When BaGeKP₂ [Fmmm, orthorhombic] is calculated with hybrid DFT (HSE06), the calculated smallest valence-to-conduction band separation at the same k-point is 1.07 eV.
We ran hybrid DFT (HSE06) on CuNbF6 [R-3] and found that its calculated smallest valence-to-conduction band separation at the same k-point is 1.95 eV.
We ran hybrid DFT (HSE06) on Ca4BiO(BO3)3 [Cm] and found that its calculated smallest valence-to-conduction band separation at the same k-point is 4.83 eV.
When silver bismuth disulfide (AgBiS₂) [C2/c, monoclinic] is calculated with DFT (r2SCAN), the calculated smallest valence-to-conduction band separation at the same k-point is 1.45 eV.
We ran hybrid DFT (HSE06) on BaTiPoO6 [P312] and found that its calculated smallest valence-to-conduction band separation at the same k-point is 2.93 eV, its ρ is 5.70 g/cm^3 and its formation energy ΔEcp relative to the most competing phases is 55 meV per atom.
We ran hybrid DFT (HSE06) on Li₂O₄SiTl₂ [C2, monoclinic] and found that its calculated smallest valence-to-conduction band separation at the same k-point is 4.21 eV.
When O₆RbTeV [Ima2, orthorhombic] is calculated with hybrid DFT (HSE06), the calculated smallest valence-to-conduction band separation at the same k-point is 3.54 eV and the bandgap calculated with spin–orbit coupling (SOC) is 3.46 eV.
We ran hybrid DFT (HSE06) on aluminium nitride (AlN) [P6₃/mmc, hexagonal] and found that its calculated smallest valence-to-conduction band separation at the same k-point is 6.78 eV, its ρ is 4.07 g/cm^3 and its formation energy ΔEcp relative to the most competing phases is 319 meV per atom. In experiments on AlN (F-43m), the smallest direct gap is 5.93 eV (film, spectroscopic ellipsometry). In experiments on AlN (P63mc), the density is 3.23 g/cm³ (typical polycrystalline ceramic).
When NiTeO4 [P21/c] is calculated with hybrid DFT (HSE06), the calculated smallest valence-to-conduction band separation at the same k-point is 2.59 eV.
We ran hybrid DFT (HSE06) on brannerite-type magnesium metavanadate and found that its calculated smallest valence-to-conduction band separation at the same k-point is 4.17 eV.
We ran optB86b-vdW on Al₂GeI₈ [C2/m, monoclinic] and found that its calculated smallest valence-to-conduction band separation at the same k-point is 2.65 eV.
When Be₂C₆N₆Os [Immm, orthorhombic] is calculated with DFT (PBEsol), the calculated smallest valence-to-conduction band separation at the same k-point is 3.36 eV.
We ran hybrid DFT (HSE06) on PbS₂Zn [Pnma, orthorhombic] and found that its calculated smallest valence-to-conduction band separation at the same k-point is 2.62 eV and its bandgap calculated with spin–orbit coupling (SOC) is 2.37 eV.
We ran hybrid DFT (HSE06) on BaHSCl [C2/m] and found that its calculated smallest valence-to-conduction band separation at the same k-point is 5.06 eV.
When CsF₃O₃Sn₂ [F4̄3m, cubic] is calculated with hybrid DFT (HSE06), the calculated smallest valence-to-conduction band separation at the same k-point is 3.96 eV, the ρ is 5.20 g/cm^3 and the formation energy ΔEcp relative to the most competing phases is 136 meV per atom.
We ran r²SCAN+D4 on Bi₄Cl₃F [Cm, monoclinic] and found that its calculated smallest valence-to-conduction band separation at the same k-point is 0.79 eV.
When Sc₅Te₈Tl [C2/m, monoclinic] is calculated with hybrid DFT (HSE06), the calculated smallest valence-to-conduction band separation at the same k-point is 1.15 eV.
We ran hybrid DFT (HSE06) on cesium tin tribromide (CsSnBr₃) [I4/mcm, tetragonal] and found that its calculated smallest valence-to-conduction band separation at the same k-point is 0.94 eV.
When Cl₄LiOTa [C2/m, monoclinic] is calculated with hybrid DFT (HSE06), the calculated smallest valence-to-conduction band separation at the same k-point is 3.87 eV.
We ran hybrid DFT (HSE06) on BrF₅Hg₃ [Cm, monoclinic] and found that its calculated smallest valence-to-conduction band separation at the same k-point is 1.13 eV.
We ran hybrid DFT (HSE06) on I₄PdTl₂ [P4/mmm, tetragonal] and found that its calculated smallest valence-to-conduction band separation at the same k-point is 1.46 eV.
When CsWO2F3 [Ima2] is calculated with hybrid DFT (HSE06), the calculated smallest valence-to-conduction band separation at the same k-point is 5.96 eV.
When N-niobia [C2/m, monoclinic] is calculated with hybrid DFT (HSE06), the calculated smallest valence-to-conduction band separation at the same k-point is 3.49 eV. In experiments on Nb2O5 (orthorhombic T-phase, Pbam), the band gap is 3.42 eV (powder, UV-vis spectroscopy).
We ran DFT (r2SCAN) on LaCoH6 [R-3m] and found that its calculated smallest valence-to-conduction band separation at the same k-point is 1.98 eV.
When FeRbS₂ [C2/c, monoclinic] is calculated with r²SCAN+rVV10, the calculated smallest valence-to-conduction band separation at the same k-point is 1.48 eV.
We ran hybrid DFT (HSE06) on IrPS [Pmn2₁, orthorhombic] and found that its calculated smallest valence-to-conduction band separation at the same k-point is 2.91 eV.
When B₂KNaO₄ [R3̄, rhombohedral] is calculated with hybrid DFT (HSE06), the calculated smallest valence-to-conduction band separation at the same k-point is 5.92 eV.
We ran hybrid DFT (HSE06) on tetragonal lithium metaborate and found that its calculated smallest valence-to-conduction band separation at the same k-point is 9.30 eV, its ρ is 2.91 g/cm^3 and its formation energy ΔEcp relative to the most competing phases is -19 meV per atom. As measured, LiBO2 (P21/c) has an optical gap of 7.56 eV (vacuum-UV transmission cutoff). As measured, LiBO2 (phase not stated) has a density of 2.18 g/cm³ (298 K, monoclinic).
We ran hybrid DFT (HSE06) on CuGaCl4 [P-42c] and found that its calculated smallest valence-to-conduction band separation at the same k-point is 3.83 eV.
We ran hybrid DFT (HSE06) on AgAsCl₆Rb₂ [Fm3̄m, cubic] and found that its calculated smallest valence-to-conduction band separation at the same k-point is 3.22 eV.
When BeI₄Mg [I4̄, tetragonal] is calculated with DFT-LDA, the calculated smallest valence-to-conduction band separation at the same k-point is 3.63 eV.
We ran hybrid DFT (HSE06) on Ac2CCl2 [R-3m] and found that its calculated smallest valence-to-conduction band separation at the same k-point is 1.04 eV.